DFT results

| Crystal | Space group | Case | Method | Remark | Result | lab value |
|---|---|---|---|---|---|---|
| Ge2MoSi2V3 | Pmm2 | - | PET-OMAD-S (machine-learned potential) | - | E_f -0.25 eV/atom | - |
| Br4CuIn | I-4 | - | PET-OMAD-S+D3(BJ) (machine-learned potential) | - | lowest zone-center optical phonon frequency (negative if imaginary) 50.20 1/cm; average lattice thermal conductivity at room temperature 0.503 W m-1 K-1; κph(300 K) perpendicular to the c axis 0.486 W m-1 K-1; κph ∥ c at room temperature 0.538 W m-1 K-1; average lattice thermal conductivity of the isotopically pure crystal at room temperature 0.504 W m-1 K-1 | - |
| Ag2BeSnTe4 | I-42m | - | r2SCAN+D3(BJ)-ATM | - | electronic DOS in a window of about ±0.2 eV centered on the Fermi energy 0.087 states/eV per atom | - |
| C4Mo3Nb5 | Cm | - | r2SCAN+D3(BJ)-ATM | - | theoretical band-gap energy 0.00 eV | - |
| As2Mg2Zn | P3m1 | - | r²SCAN | - | average volume per atom 20.0 Å^3/atom | - |
| LiZrRhPb | F-43m | - | LDA | - | conduction-band effective mass 2.91 m0 | - |
| Ba2LaNbO6 | I4/m | - | r2SCAN+D3(BJ)-ATM | - | average volume per atom 16.1 Å^3/atom | Ba2LaNbO6 (C2/m): volume 15.61 Å³/atom (300 K, diffraction) |
| ordered Ba0.25Sr0.75HAs | Imm2 | - | HSE06 | - | average volume per atom 24.8 Å^3/atom | - |
| BPd2 | Pnnm | +1% uniaxial strain along [001] | HSE06 | - | electronic DOS in a window of about ±0.2 eV centered on the Fermi energy 0.212 states/eV per atom; E_strain 0.714 meV atom⁻¹; applied uniaxial stress (σ > 0 for tension) 1.575 GPa | - |
| AlRu3Ta4 | P4/mmm | - | AM05 | - | E_f -0.22 eV/atom | - |
| FeRuRhGe | F-43m | - | MS-PBEl | - | average volume per atom 13.3 Å^3/atom | - |
| Hf2MgTi | P4/mmm | - | WC | without LO-TO splitting | top zone-centre optical mode 248 1/cm | - |
| LuRb2S4Sc | P-3m1 | - | PET-MAD-S 1.6 (machine-learned potential) | without LO-TO splitting | top zone-centre optical mode 349 1/cm | - |
| Ir3O8W | R-3 | - | HSE06 | doubtful: it includes the strain energy of another functional's geometry | E_f -1.02 eV/atom | - |
| O4ScTa | C2/m | - | optB86b-vdW | - | theoretical direct band gap 4.163 eV | - |
| L12 MnNi3 | Pm-3m | -0.8% biaxial strain in the (001) plane | MACE-MPA-0 (machine-learned potential) | - | E_strain 1.355 meV atom⁻¹; average in-plane stress (σxx + σyy)/2 (tensile > 0) -2.412 GPa | - |